{"compound": "CaBe₂N₂", "space_group": "No. 139", "method": "r2SCAN, from the elastic constants", "longitudinal sound velocity v_l (polycrystalline average) [km s⁻¹]": 9.14, "S-wave velocity V_S of the polycrystalline aggregate [km s⁻¹]": 5.16, "θ_D from the elastic constants C_ij [K]": 772}
{"compound": "CaY₂Se₄", "space_group": "No. 122", "method": "GGA-PBE", "bulk modulus B [GPa]": 54}
{"compound": "PaNS", "space_group": "P213", "system": "no spin", "method": "r2SCAN+rVV10", "shear modulus μ [GPa]": 43.7, "elastic modulus [GPa]": 118}
{"compound": "Fe2TaSi", "space_group": "Fm-3m", "method": "GGA-PBE", "ρ [g/cm^3]": 10.63, "signed distance to the hull of all other phases (positive above) [meV/atom]": 78, "E_coh [eV atom⁻¹]": 6.05, "density of states at the Fermi energy [per eV per atom]": 0.35}
{"compound": "BaP2N4", "space_group": "Ima2", "method": "the learned potential PET-MAD, at its own relaxed structure and not DFT's", "average atomic volume at the MLIP-relaxed geometry [Å3/atom]": 13.31, "formation energy E_f from a purely MLIP-based relaxation [eV atom⁻¹]": -1.061, "energy above hull after MLIP-only relaxation [meV/atom]": -361}
{"compound": "OsAl₂", "space_group": "No. 139", "system": "no spin", "method": "r²SCAN", "ρ [g/cm^3]": 9.79, "E_coh [eV atom⁻¹]": 5.73}
{"compound": "(H₂O₂)(Cl₂)₂", "space_group": "No. 5", "method": "PET-MAD, harmonic (on a structure that the potential relaxed and DFT didn't)", "lowest zone-center optical phonon frequency (MLIP, imaginary shown as negative) [cm^-1]": 30, "ω_max(Γ) (MLIP, no LO-TO splitting) [cm^-1]": 3433, "lowest cell-doubling zone-boundary phonon frequency (MLIP, imaginary modes shown as negative) [cm^-1]": -59, "largest imaginary phonon frequency from a machine-learning potential (given as negative, 0 if none) [cm^-1]": -59, "highest phonon frequency from a machine-learned interatomic potential [cm^-1]": 3496}
{"compound": "NiCoF₆", "space_group": "No. 13", "method": "r2SCAN+U", "ρ [g/cm^3]": 4.28, "signed distance to the hull of all other phases (positive above) [meV/atom]": 17}
{"compound": "KLiHgCl₄", "space_group": "No. 40", "method": "HSE06", "computed VBM–CBM gap [eV]": 4.28}
{"compound": "Rh₂Si", "space_group": "No. 225", "method": "GGA-PBE", "ρ [g/cm^3]": 8.78, "signed distance to the hull of all other phases (positive above) [meV/atom]": 37, "E_coh [eV atom⁻¹]": 6.02, "density of states at the Fermi energy [per eV per atom]": 0.70, "observed": "Rh2Si (PbCl2 type, Pnma): density = 9.899 g/cm³ (X-ray density)"}
{"compound": "ZnNiO₂", "space_group": "No. 123", "method": "r2SCAN+U+rVV10", "volume [Å3/atom]": 9.3}
{"compound": "EuCuBeSi₂", "space_group": "No. 129", "method": "GGA-PBE", "volume [Å3/atom]": 15.8}
{"compound": "KAsTeO₆", "space_group": "No. 149", "method": "r2SCANh", "computed VBM–CBM gap [eV]": 4.83}
{"compound": "CuPS₃", "space_group": "No. 20", "method": "HSEsol", "volume [Å3/atom]": 19.4}
{"compound": "Cs₂BiCuCl₆", "space_group": "No. 166", "method": "r2SCAN+rVV10", "net spin moment [μB per atom]": 0.00}
{"compound": "Y2Mn4O7", "space_group": "C2/m", "method": "r2SCAN+U", "site magnetic moment (max.) [Bohr magnetons]": 4.17, "magnetisation μ_0M [T]": 0.00, "energy gain of the FM state over the most stable alternative spin configuration [meV per magnetic atom]": -40}
{"compound": "Rb₃SbS₃", "space_group": "No. 198", "method": "HSEsol", "computed VBM–CBM gap [eV]": 3.52}
{"compound": "Fe₇RhH", "space_group": "No. 119", "method": "r²SCAN", "signed distance to the hull of all other phases (positive above) [meV/atom]": 30, "density of states at the Fermi energy [per eV per atom]": 0.35}
{"compound": "LaGdCuO₄", "space_group": "No. 107", "method": "r²SCAN", "net spin moment [μB per atom]": 0.00}
{"compound": "BaCaMgTe₃", "space_group": "No. 63", "method": "HSEsol", "volume [Å3/atom]": 33.5}
{"compound": "K₂Na₂TiS₄", "space_group": "No. 81", "method": "r²SCAN", "net spin moment [μB per atom]": 0.00}
{"compound": "NiAl(BO₃)₂", "space_group": "No. 2", "method": "r2SCAN+U", "volume [Å3/atom]": 8.2}
{"compound": "KGe₂N₃", "space_group": "No. 60", "method": "r²SCAN", "ρ [g/cm^3]": 4.80, "signed distance to the hull of all other phases (positive above) [meV/atom]": 43, "E_coh [eV atom⁻¹]": 4.09}
{"compound": "LaPdCu", "space_group": "P63/mmc", "method": "r²SCAN", "enthalpy of formation [eV atom⁻¹]": -0.57}
{"compound": "yttrium fluoroselenide (YSeF)", "space_group": "No. 62", "method": "r²SCAN", "volume [Å3/atom]": 21.5, "observed": "volume = 21.28 Å³/atom (diffraction)"}
{"compound": "manganese thiochromite (MnCr₂S₄)", "space_group": "No. 186", "method": "HSE06", "enthalpy of formation [eV atom⁻¹]": -1.09}
{"compound": "BaTi₃Pb₅", "space_group": "No. 191", "system": "no spin", "method": "r²SCAN", "shear modulus μ [GPa]": 31, "elastic modulus [GPa]": 80}
{"compound": "Na₃AlAs₂", "space_group": "No. 72", "method": "G0W0 from r2SCAN", "offset of the lowest direct bandgap above the fundamental bandgap in one-shot GW before excitonic corrections [eV]": 0.13}
{"compound": "AuReO₄", "space_group": "No. 88", "method": "HSE06", "computed VBM–CBM gap [eV]": 2.49}
{"compound": "NaLiFe₂Cl₆", "space_group": "No. 31", "method": "r²SCAN", "largest altermagnetic band splitting [eV]": 0.00, "mean altermagnetic band splitting [eV]": 0.001, "altermagnetic (AM) stabilisation energy ΔE = min(E_non-AM) − min(E_AM) [meV per magnetic atom]": 8.0}
{"compound": "Ca2MnTiN4", "space_group": "R-3m", "method": "r²SCAN", "remark": "the magnetic order is undecided", "net spin moment [μB per atom]": 0.38}
{"compound": "BaSrZrO4", "space_group": "C2/m", "method": "r²SCAN", "net spin moment [μB per atom]": 0.00}